DFT results

formula & symmetry & case & method & remark & result & expt. \\
\hline
TaW4 & C2/m & (010) surface & r²SCAN & - & work function 4.8 eV & - \\
SrMg$_{2}$Sb$_{2}$ (0001) grown on SrCaGe (001) & - & - & r²SCAN+rVV10 with HSE06 band edges & - & valence offset (film less substrate) -0.772 eV; conduction offset (film less substrate) -0.334 eV & - \\
DyScRu$_{4}$Si$_{2}$C$_{2}$ & No. 38 & - & r²SCAN & - & energy of formation -0.7 eV per atom & - \\
lithium antimonide (100) with a silver (100) overlayer & - & - & r²SCAN+rVV10 & - & shortest distance across 2.65 Å; interface dipole 2.02 eV & - \\
BaAu$_{2}$P$_{4}$ (111) with a sodium chloride (100) overlayer, lattice match 2 & - & - & r²SCAN+rVV10 & - & work of separation 0.456 J/m²; shortest distance across 2.48 Å; interface dipole -0.955 eV & - \\
calcium titanate (100) grown on lanthanum disilicate (011), lattice match 2 & - & - & r²SCAN+rVV10 with HSE06 band edges & - & valence offset (film less substrate) -0.404 eV; conduction offset (film less substrate) -3.43 eV & - \\
P42/nmc ZrO2(001) on Pnma Cd2GeAs4(001) & - & - & r²SCAN+rVV10 & - & work of separation 0.634 J/m²; shortest distance across 2.32 Å; interface dipole 0.346 eV & - \\
Al$_{0.25}$Ga$_{0.75}$N/In$_{0.25}$Ga$_{0.75}$N interface, pseudomorphic on GaN(10$\bar{1}$0) & - & - & HSE06 + SOC & - & electron barrier from the first layer into the second -0.823 eV; calculated first layer's gap 3.62 eV; calculated second layer's gap 2.43 eV & - \\
gadolinium/cadmium selenide (0001) interface & - & - & r²SCAN with HSE06 band edges & this method failed a lab check: a barrier's change between two contacts on one III–V crystal; this method failed a lab check: a barrier's change between two nitrides or other such compounds on Si or Ge; 4f levels left out & electron barrier -0.0674 eV; hole barrier 1.48 eV & - \\
boron arsenide (110) grown on silicon (111) & - & - & r²SCAN+rVV10 with HSE06 band edges & - & valence offset (film less substrate) -0.153 eV; conduction offset (film less substrate) 0.486 eV & - \\
ML platinum diselenide/zirconium silicon sulfide interface & - & - & r²SCAN+rVV10 with HSE06 band edges & this method failed a lab check: a barrier's change between two contacts, against spectra & electron barrier 0.827 eV; hole barrier 0.914 eV & - \\
bismuth (0001) with a ditungsten carbide (010) overlayer & - & - & r²SCAN+rVV10 & - & work of separation 1.97 J/m²; shortest distance across 2.53 Å; contact potential 0.678 eV & - \\
alpha-Si$_{3}$N$_{4}$ & No. 159 & - & GW (G0W0 from r²SCAN) & - & calculated band gap 7.0 eV & optical gap = 5.6 eV (powder, diffuse reflectance edge) \\
ScZr8Bi & Cmmm & - & r²SCAN+rVV10 & - & net moment 0.0 μB per atom & - \\
L12 Ni$_{3}$Si & - & - & r²SCAN & - & net moment 0.0 μB per atom & - \\
terbium nitride (100) with a rhombohedral alumina (01$\bar{1}$2) overlayer & - & - & r²SCAN+rVV10 & - & work of separation 3.04 J/m²; shortest distance across 2.05 Å; interface dipole 1.32 eV & - \\
K on InAs(001) & - & - & r²SCAN & - & interface energy -0.410 J/m² & - \\
MgHf$_{2}$Os & No. 225 & - & r²SCAN & - & bulk modulus 152 GPa & - \\
lanthanum gallate (100) with a neodymium gallate (001) overlayer & - & - & r²SCAN+rVV10 & - & work of separation 3.25 J/m²; shortest distance across 1.96 Å; interface dipole 0.179 eV & - \\
W3O7 & P3 & - & r²SCAN & - & net moment 0.1 μB per atom & - \\
Ti5WOsB6 & C2/m & - & r²SCAN & - & volume 11 Å³ per atom & - \\
CaNb$_{2}$O$_{4}$ & No. 57 & - & GGA-PBEsol & - & bulk modulus 159 GPa & - \\
BaAg$_{5}$ (10$\bar{1}$0) on a sodium chloride (100) substrate & - & - & r²SCAN+rVV10 with HSE06 band edges & this method failed a lab check: a barrier's change between two metals on one substrate & electron barrier 2.47 eV; hole barrier 4.21 eV & - \\
beryllium silicon nitride (010) with a beryllium oxide (10$\bar{1}$0) overlayer & - & - & r²SCAN+rVV10 & - & work of separation 1.08 J/m²; shortest distance across 1.74 Å; interface dipole -0.673 eV & - \\
Hf$_{2}$B$_{3}$ & No. 63 & - & r²SCAN & - & volume 11 Å³ per atom & - \\
barium selenide (100) with a calcium selenide (100) overlayer & - & - & r²SCAN+rVV10 & - & work of separation 0.373 J/m²; shortest distance across 3.32 Å; interface dipole 0.207 eV & - \\
RbHoSe$_{2}$ (10$\bar{1}$4) with a cadmium chloride (0001) overlayer & - & - & r²SCAN+rVV10 & - & work of separation 0.208 J/m²; shortest distance across 3.32 Å; interface dipole -0.0602 eV & - \\
I-42d CuInTe2(103) on P-3m1 MgO2H2(0001) & - & - & r²SCAN+rVV10 & - & work of separation 0.170 J/m²; shortest distance across 2.74 Å; interface dipole 0.277 eV & - \\
tetragonal lead titanate (100) grown on gallium arsenide (110) & - & - & r²SCAN+rVV10 with HSE06 band edges & - & valence offset (film less substrate) -1.40 eV; conduction offset (film less substrate) 0.155 eV & - \\
molybdenum/Ga$_{2}$AsSb (110) interface & - & - & r²SCAN with HSE06 band edges & this method failed a lab check: a barrier's change between two contacts on one III–V crystal; this method failed a lab check: a barrier's change between two nitrides or other such compounds on Si or Ge & electron barrier 0.0553 eV; hole barrier 0.356 eV & - \\
rubidium bromide (100) grown on potassium iodide (100) & - & - & r²SCAN+rVV10 with HSE06 band edges & - & valence offset (film less substrate) -1.18 eV; conduction offset (film less substrate) -0.528 eV & - \\
Ba$_{3}$Cd$_{2}$As$_{2}$F$_{4}$ & No. 139 & - & r²SCAN+rVV10 & - & density 5.91 g/cm³; energy above competing phases 2 meV/atom; cohesive energy 4.42 eV/atom & - \\